- B1 OSr: HSEsol volume per atom 16.6 Å3/atom [experimental value: volume = 14.99 Å³/atom (diffraction)]
- corundum-type Co4Nb2O9: HSEsol volume per atom 10.5 Å3/atom [experimental value: volume = 10.96 Å³/atom (diffraction)]
- Heusler GaMn2V (space group Fm-3m): LDA volume per atom 11.4 Å3/atom [experimental value: volume = 14.15 Å³/atom (diffraction)]
- H2Pr (space group Fm-3m): LAK volume per atom 14.8 Å3/atom [experimental value: volume = 13.99 Å³/atom (diffraction)]